DFT results

Ga₃Fe (No. 136) (under +4.5% shear between [100] and [001]) was studied in GLLB-SC, where its CBM effective mass equals 1.14 mₑ.
Within r2SCAN+D3(BJ), HfZrTaTe6 (R3) is found to have a D_calc of 7.680 g/cm³, a mean nearest-neighbor separation of 2.830 angstrom, a lattice constant a of 6.698 angstrom, a c-axis lattice parameter of 20.30 angstrom and a Te-site bond length averaged over the 3 nearest neighbours of 2.855 angstrom.
Ni₅PdB₂ (No. 71) was studied in MACE-MPA-0 (machine-learned potential), where its formation energy per atom equals -0.18 eV atom⁻¹.
Pb₂SrSe₃ (No. 71) was studied in r2SCAN meta-GGA, where its directionally averaged hole effective mass (harmonic mean) equals 0.271 mₑ.
Within HSE06 hybrid DFT, V₅W₄Nb (No. 123) is found to have a volume of 14.5 Å³/atom.
Within HSE06+D3(BJ), C₁₈H₈N₄Se₂ (No. 12) is found to have a calculated energy band gap of 0.00 eV.
Within HSE06 hybrid DFT, NiAs-type MgS is found to have a calculated energy band gap of 4.47 eV.
CuRuW (No. 107) (+2% biaxial strain parallel to (110)) was studied in MACE-MPA-0 (machine-learned potential), where its strain energy equals 15.84 meV per atom and its mean in-plane stress σ∥ (positive = tensile) equals 8.708 GPa.
Within TPSS, chalcopyrite CdSnAs2 (I-42d) (+3% biaxial strain in the (001) plane, other dimensions held) is found to have a calculated energy band gap of 0.00 eV. In the lab, unstrained CdSnAs2 (I-42d) shows a band gap of 0.22 eV (polycrystal, 98% dense, thermal activation of high-temperature resistivity).
Within GGA-PBEsol, CaSrGeO₄ (No. 63) is found to have a CBM effective mass of 0.41 mₑ.
Within PET-OMat-S (machine-learned potential), Ni₂ZrSb (No. 194) is found to have a K0 of 145 GPa.
Zn₃Au₂Ni₃ (No. 115) (uniaxial [001] strain of +0.75%) was studied in r2SCAN meta-GGA, where its volume equals 13.3 Å³/atom.
Ni₂SiO₄ (No. 227) was studied in r2SCANh, where its magnetic moment equals 0.57 μ_B/atom.
SnPt2S2Se4 (P3m1) (+0.75% uniaxial strain along [0001]) was studied in r2SCAN+D3(BJ), where its average lateral strain equals -0.082 %.
zincblende InP (under +4.5% shear between [001] and [110]) was studied in r2SCAN meta-GGA, where its directionally averaged hole effective mass (harmonic mean) equals 0.173 mₑ, its strain energy equals 7.548 meV per atom and its shearing stress (τ) equals 2.085 GPa. In the lab, unstrained InP (F-43m) shows a hole mass of 0.56 m_e (300 K).
Within HSE06 hybrid DFT, TlAuS2 (Cmcm) is found to have a calculated smallest direct gap of 1.793 eV.